Simulation summary

Calculations on indium bismuthide (P6_3/mmc, #194) with PBE yield a density of states N(E) averaged over approximately E_F ± 0.2 eV of 0.588 states/eV per atom.

With r²SCAN, we obtain for the lanthanum scandium iron oxide La2ScFeO6 (R-3, #148) (at 5 GPa) (remark: doubtful: the run may have ended in a false, metastable or unconverged electronic or spin state) a unit cell dimension a of 5.558 angstrom, a cell length c of 13.24 angstrom, a volumetric mass density of 6.676 g/cm^3, an average distance from each atom to its closest neighbor of 2.027 angstrom, a minimum first-shell coordination distance d_min of La of 2.412 angstrom and a longest La–neighbour distance in the first coordination sphere of 2.797 angstrom.

Calculations on BaSnRu2O6 (P4/mmm) with SevenNet-l3i5 (machine-learned potential) yield a volume per atom of 12.9 Å³/atom.

Calculations on CoFe3 intermetallic (P4/mmm, #123) (+1.5% biaxial strain in the (001) plane) with PBEsol yield a volume per atom of 11.1 Å³/atom.

Calculations on InSe (Fm-3m) (on the lattice of InTe) with MACE-MPA-0 (machine-learned potential) yield an arithmetic mean of the Voigt and Reuss shear moduli of 5.94 GPa, a Hill-averaged Young's modulus of 16.52 GPa, a stiffness matrix element C11 of 26.67 GPa, a stiffness matrix element C12 of 24.15 GPa and a stiffness matrix element C44 of 14.34 GPa.

Calculations on the palladium lead silicide Pd4PbSi (Pmmn, #59) (on the lattice of Pd4GeSi) with PBE yield a theoretical electronic band gap of 0.00 eV.

In experiments on unstrained CuSn (P63/mmc), the volume is 19.33 Å³/atom (diffraction). Calculations on CuSn intermetallic (P6/mmm, #191) (+1.2% biaxial strain in the (0001) plane) with SevenNet-0 (machine-learned potential) yield a volume per atom of 19.7 Å³/atom.

Measurements on AuBr (I41/amd) find a = 6.94, c = 9.252 Å (diffraction). Measurements on AuBr (tetragonal) find a density of 8.2 g/cm³ (298 K). With PBE+D3(BJ), we obtain for I-gold(I) bromide (I4_1/amd, #141) a unit cell dimension a of 7.008 angstrom, a cell length c of 9.088 angstrom, a volumetric mass density of 8.240 g/cm^3, an average distance from each atom to its closest neighbor of 2.438 angstrom, a minimum first-shell coordination distance d_min of Br of 2.438 angstrom and a longest Br–neighbour distance in the first coordination sphere of 2.438 angstrom.

With PBE, we obtain for SnSi2Ge3 (P3m1) (+2.4% uniaxial strain along [1-100]) a density of states N(E) averaged over approximately E_F ± 0.2 eV of 0.045 states/eV per atom, a total energy per atom referenced to zero strain of 4.342 meV atom⁻¹ and a uniaxial stress σ (positive in tension) of 2.378 GPa.

With MACE-MPA-0 (machine-learned potential), we obtain for aluminum tantalate (Pbcn, #60) (+0.8% biaxial strain in the (010) plane) a lowest zone-center optical phonon frequency (negative if imaginary) of 77.94 cm-1.

With PBEsol, we obtain for Sc5B2N7 (C2/m, #12) a volumetric mass density of 3.783 g/cm^3, an average distance from each atom to its closest neighbor of 1.820 angstrom, a unit cell dimension a of 11.48 angstrom, a b lattice parameter of 3.001 angstrom, a cell length c of 8.805 angstrom and a conventional-cell β of 94.56 deg.

Calculations on B2 WMo (Pm-3m) (+1.5% biaxial strain in the (001) plane, other dimensions held) with r²SCAN yield a density of states N(E) averaged over approximately E_F ± 0.2 eV of 0.482 states/eV per atom, a total energy per atom referenced to zero strain of 15.19 meV atom⁻¹ and a half-trace of the in-plane stress tensor (compression negative) of 10.04 GPa.